Computed values

Calculations on Mn2B2Si (Cmmm) (-2.4% biaxial strain in the (001) plane) with HSE yield a mean atomic volume of 8 Å3/atom.
Calculations on Mg4TaNbN6 (C2) with optB88-vdW yield a mean atomic volume of 11 Å3/atom.
Calculations on SrRuPb2O6 (R-3) with HISS yield a mean atomic volume of 15 Å3/atom.
With SG4, we obtain for AgGeSiAs3 (P1) a mean atomic volume of 23 Å3/atom.
Calculations on CaF2 (Fm-3m) with rMS-RPBEl yield a mean atomic volume of 14 Å3/atom. As measured, it has a volume of 13.50 Å³/atom (100 K, diffraction).
Calculations on InN (F-43m) (at 7.5 GPa) with DFT-LDA yield a mean atomic volume of 15 Å3/atom. In experiments on InN (P63mc) at ambient pressure, the volume is 15.39 Å³/atom (diffraction).
With HSE12, we obtain for Zr2AuCu (I4/mmm) a mean atomic volume of 19 Å3/atom.
With GGA-PBEsol, we obtain for Li2AgCu2 (I4/mmm) a mean atomic volume of 13 Å3/atom.
With GGA-PBEsol, we obtain for SrCu4Sb2 (R-3m) a mean atomic volume of 19 Å3/atom.
With PET-OMat-S (machine-learned potential), we obtain for Pb2CaS3 (P-3m1) a mean atomic volume of 26 Å3/atom.
With PET-MAD-S 1.6 (machine-learned potential), we obtain for Zr3N2 (R3m) a mean atomic volume of 15 Å3/atom.
With HSE06+D3(BJ), we obtain for Zr2Sn2PtS10 (P-3m1) (at 1.5 GPa) a mean atomic volume of 20 Å3/atom.
Calculations on ordered Mo0.5W0.5Ge2 (Cmmm) with rev-vdW-DF2 yield a mean atomic volume of 16 Å3/atom.
Calculations on ordered Cd0.6Mg0.4S (I-4m2) with GGA-PBEsol yield a mean atomic volume of 24 Å3/atom.
With DFT-LDA, we obtain for In2Al3As4Sb (Cm) a mean atomic volume of 25 Å3/atom.
Calculations on SnGe4C7 (P3m1) with HISS yield a mean atomic volume of 11 Å3/atom.
Calculations on WSiGe (P3212) with LAK yield a mean atomic volume of 14 Å3/atom.
Calculations on low quartz (SiO2) (at 1.5 GPa) with vdW-DF2 yield a mean atomic volume of 13 Å3/atom. In experiments on SiO2 (P3221) at ambient pressure, the volume is 12.55 Å³/atom (diffraction).
Calculations on Zn3WN4 (I-42m) (-3% biaxial strain in the (100) plane) with GGA-PBEsol yield a mean atomic volume of 12 Å3/atom.
With MACE-MPA-0 (machine-learned potential), we obtain for LuGaSe2 (Pm) (remark: doubtful) a mean atomic volume of 22 Å3/atom.
With DFT-LDA, we obtain for BSF (P21/m) a mean atomic volume of 14 Å3/atom.
With HSE06+D3(BJ), we obtain for HfSn2S6 (R-3) a mean atomic volume of 22 Å3/atom.
Calculations on ZrAlB4 (Pmmm) (1 + 1 superlattice) with HSE yield a mean atomic volume of 9 Å3/atom.
With Stillinger-Weber (force field), we obtain for Zn3HgS3Se (Pm) a mean atomic volume of 22 Å3/atom.